DFT results

crystal	space group	functional	average volume per atom [Å^3/atom]	measured
LiYZnBi2	P3m1	r2SCAN	26.6	-
monoclinic Mn3W2Cl12	Cm	r²SCAN+U+rVV10	24.9	-
K3LiS2	R32	r²SCAN+rVV10	30.1	-
rhombohedral K2YScSe4	R-3m	r²SCAN+rVV10	27.1	-
triclinic Cs3MnFeS4	P1	PBE	34.5	-
CrTaO4	Cmmm	r²SCAN+U+rVV10	10.8	-
Fe2O3	P1	r²SCAN+U	11.0	Fe2O3 (R-3c): volume 10.06 Å³/atom (diffraction)
Mn4Mo3O13	P-43m	r²SCAN+U	31.6	-
tetragonal ordered KGa0.5Al0.5Te2	I-4	r2SCAN	36.3	-
Ba2CoInO5	Imma	r²SCAN+U	15.7	-
rhombohedral Rb2Gd3AsS4	R3m	PBE	28.0	-
Ba2BeF6	C2/c	r2SCAN	15.9	-